DFT results

compound & symmetry & case & theory & remark & formation enthalpy [eV per atom] & expt. \\
\hline
Bi2InSbS2Te4 & Pm & sheet, 1 layer & r2SCAN+D4 & doubtful: it includes the strain energy of another functional's geometry & -0.31 & - \\
Au2InSb & P2_1/m & - & r2SCAN+SOC & doubtful: it includes the strain energy of another functional's geometry & -0.12 & - \\
WMoSeTe3 & P21/m & - & optB88-vdW & doubtful: it includes the strain energy of another functional's geometry & -0.16 & - \\
Bi2Sb2Se3Te3 & C2/m & - & PBE+D3(BJ) & - & -0.25 & - \\
ditantalum pentoxide & Cmmm & - & LAK & doubtful: it includes the strain energy of another functional's geometry & -3.21 & Ta2O5 (phase not stated): formation enthalpy = -486 kcal/mol (298 K) \\
Ga6AsP2Sb3 & P31m & - & r2SCAN meta-GGA & - & -0.28 & - \\
GaAl2As2P & Cm & - & PET-MAD-S 1.6+D3(BJ) (machine-learned potential) & - & -0.58 & - \\
CoNiSi2 & Pmc2_1 & - & GGA-PBEsol & - & -0.62 & - \\
NaAu2 & P6_3/mmc & - & PBE+D3 & doubtful: it includes the strain energy of another functional's geometry & -0.21 & - \\
W2GeSi3 & Cmmm & - & r2SCAN+SOC & doubtful: it includes the strain energy of another functional's geometry & -0.16 & - \\
WMoS3Se & Cm & - & PBE+D3(BJ) & - & -0.89 & - \\
Sc3GaAl4N8 & R-3m & - & PET-OMat-S (machine-learned potential) & - & -1.31 & - \\
lanthanum tritelluride & Cmcm & two-dimensional (2D) nanosheet, layer count 1 & PET-OMat-S (machine-learned potential) & doubtful: it includes the strain energy of another functional's geometry & -1.08 & - \\
Ga4Sb3P & P-43m & - & GGA-PBEsol & - & -0.14 & - \\
Si7C6Ge & Cm & - & PET-OMat-S (machine-learned potential) & - & -0.06 & - \\
InGaTe2 & P-6m2 & - & PET-OMat-S+D3(BJ) (machine-learned potential) & - & -0.29 & - \\
Hf3Zr3N8 & R-3m & - & PET-OMat-S (machine-learned potential) & - & -1.67 & - \\
HfTaSi & Amm2 & - & WC & - & -0.37 & - \\
TiWC & P3m1 & - & GGA-PBE & - & -0.50 & - \\
BiSb3Te3Se3 & - & two-dimensional (2D) nanosheet & GGA-PBEsol & - & -0.18 & - \\
Sb3GaSe4Te2 & Cm & two-dimensional (2D) nanosheet, layer count 1 & rev-vdW-DF2 & - & -0.17 & - \\
WMoSe4 & C2/m & - & r2SCAN meta-GGA & doubtful: it includes the strain energy of another functional's geometry & -0.66 & - \\
Al3PAs2 & I-4m2 & - & revPBE & doubtful: it includes the strain energy of another functional's geometry & -0.53 & - \\
PbCdSeTe & R3m & - & DFT-LDA & doubtful: it includes the strain energy of another functional's geometry & -0.36 & - \\
HfSnSi2O8 & Fmm2 & - & r2SCAN meta-GGA & - & -2.71 & - \\
KLiAg6Se4 & Cm & - & r2SCAN+rVV10 & doubtful: it includes the strain energy of another functional's geometry & -0.40 & - \\
TiTaNbAl9 & Cm & - & r2SCAN+rVV10 & doubtful: it includes the strain energy of another functional's geometry & -0.43 & - \\
Sc2BiAlO6 & R-3 & - & revPBE & doubtful: it includes the strain energy of another functional's geometry & -2.49 & - \\
SnSiS2Se2 & C2 & - & PET-OMat-S (machine-learned potential) & - & -0.44 & - \\
KO3Br & R3m & - & SevenNet-0+D3(BJ) (machine-learned potential) & - & -0.82 & formation enthalpy = -360.2 kJ/mol (298.15 K, National Bureau of Standards evaluation of thermochemical measurements) \\
BaSr2PbO & P4/mmm & - & GGA-PBEsol & - & -1.47 & - \\
Cd2ZnO3 & C2/m & - & GGA-PBEsol & - & -1.14 & - \\